First-principles data

According to PBEsol, S substituting for N (site 2 of 3) in NbMo3CN3 (space group P3m1) (1 in 12) has a ΔE_sub of 1.74 eV.

At the PBE level, the (010) ordered MgSe0.25Te0.75 surface (space group Cm) (11.3 Å film) shows a CBM depth below vacuum of 3.38 eV.

At the r2SCAN level, the (11-20) ordered Ga0.4In0.6As surface (space group R3m) (6.3 Å film) shows a calculated bandgap of 0.69 eV.

At the PBE level, the (001) MoSi surface (space group P2_13) (4.9 Å film) shows a mean NN distance of 2.468 Å, a vertical distance between the film's topmost and bottommost nuclei of 2.975 Å and a shortest nearest-neighbor distance of 2.466 Å.

According to PBEsol, a neutral S vacancy (next to 1 Ta and 2 W) in a sheet of TaWMoS6 (27-atom cell) has a DOS within ~0.4 eV of EF of 0.435 states/eV per atom.

According to HSE06, a nanosheet of SnSb2Se2Te2 (space group R3m) (1 layer) (remark: doubtful) has an E_vac − E_VBM of 5.26 eV.

At the LDA level, a nanosheet of MoW2S3Se3 (space group Cm) (1 layer) (remark: doubtful) shows an E_vac − E_VBM of 5.81 eV.

According to PBE, the (010) surface of monoclinic HfO2 (space group P21/c) (5.2 Å film) (remark: doubtful: it includes the strain energy of another functional's geometry) has a surface energy σ of 2.62 J/m².

According to PET-OMat-S (machine-learned potential), CsCl-type IrGa (space group Pm-3m) has a volume per atom of 14.3 A^3/atom. When it is measured, the volume is 13.55 Å³/atom (diffraction).

According to HSE06@PBE, a nanosheet of BiLiCl4 (space group C2/m) (1 layer) has an E_vac − E_VBM of 8.12 eV.

According to LDA, the (001) silver pertechnetate surface (space group I4_1/a) (11.1 Å film) has a CBM depth below vacuum of 6.05 eV.

At the BLYP level, Sr3CaHg2Sn2 (space group P-4m2) (remark: doubtful: the gap is so narrow that the bands may be inverted) shows an electron band mass of 0.41 m₀.

At the PBE0@PBE level, a nanosheet of SnSSe (space group P3m1) (1 layer) (remark: doubtful) shows an E_vac − E_VBM of 7.17 eV.

According to r2SCAN, PtIrGeSi (space group Pmn2_1) has a lattice parameter a of 3.608 Å, a b lattice parameter of 5.512 Å, a unit-cell edge length c of 6.137 Å, a crystal density of 13.28 g/cm^3, a mean NN distance of 2.436 Å and a shortest nearest-neighbor distance of 2.403 Å.

According to PBE, a neutral O vacancy (site 2 of 5) in Mg2CdZn2O5 (space group R3m) (30-atom cell) has a calculated maximum bandgap in the neighbourhood of the Fermi energy of 0.346 eV and a calculated gap between the highest occupied and lowest unoccupied levels of 0.346 eV.

At the PBEsol level, Ti4CN3 (space group R-3m) shows an enthalpy of formation of -1.71 eV/atom.

According to PBE, the (110) palladium surface (7.0 Å film) has a surface energy σ of 1.59 J/m². In the lab, Pd (fcc, Fm-3m) shows a mean surface energy of 2.1 J/m².

According to PBEsol, the (111) surface of Cu (space group Fm-3m) (12.4 Å film) has a surface energy σ of 1.59 J/m². Experimentally, Cu (Fm-3m) has a mean surface energy of 1.67 J/m² (solid-vapour, used for boundary data at 1065 C).

At the PET-MAD-S 1.6 (machine-learned potential) level, the (001) CdSe2O5 surface (space group C2/c) (10.4 Å film) shows a surface energy σ of 0.28 J/m².

According to PBEsol, the (010) orthorhombic palladium monosilicide surface (6.9 Å film) has a surface energy σ of 1.62 J/m².

At the RPBE level, the (100) surface of C54 TiGe2 (space group Fddd) (5.1 Å film) shows a calculated bandgap of 0.00 eV. When bulk TiGe2 (Fddd) is measured, the band gap is 0 eV (metallic, no gap).

According to r2SCAN+rVV10, the (110) zircon-type scandium phosphate surface (space group I4_1/amd) (7.0 Å film) has an E_vac − E_VBM of 8.19 eV.

At the PBE level, the (010) VTaO5 surface (space group P2_1/m) (7.5 Å film) shows an E_vac − E_VBM of 6.68 eV.

At the r2SCAN level, Sn4Ag4AuCu7 (space group P-43m) shows a DOS within ~0.4 eV of EF of 0.215 states/eV per atom.

According to PBEsol, the (100) SnTiSrBaO6 surface (space group I-4) (11.3 Å film) has an E_vac − E_VBM of 6.11 eV.

According to LDA, the (010) NiPtGeSi surface (space group P2_1/m) (3.5 Å film) has a DOS within ~0.2 eV of EF of 0.395 states/eV per atom.

According to PBEsol, the (11-20) VSiC2 surface (space group R3m) (6.2 Å film) has a calculated bandgap of 0.00 eV.

According to PBE, NaGeNO (space group Pca2_1) has an electron band mass of 0.34 m₀.

According to PBEsol, a neutral missing Zn atom (VZn) (site 1 of 4) in ordered Mg0.2Zn0.8Te (space group Cm) (30-atom cell, from the pure elements) (remark: doubtful) has a defect formation enthalpy ΔHf of 2.29 eV.

At the HSE06 level, the (100) BiSrO2Br surface (space group Cmcm) (5.9 Å film) shows a calculated bandgap of 3.57 eV.

At the PBE0@PBE level, stolzite (PWO) shows a calculated bandgap of 5.14 eV. When it is measured, the optical gap is 3.8 eV (Urbach fit of room-temperature absorption edge).

According to LDA, a nanosheet of ordered WS1.5Se0.5 (space group Pm) (1 layer) has a CBM depth below vacuum of 4.04 eV.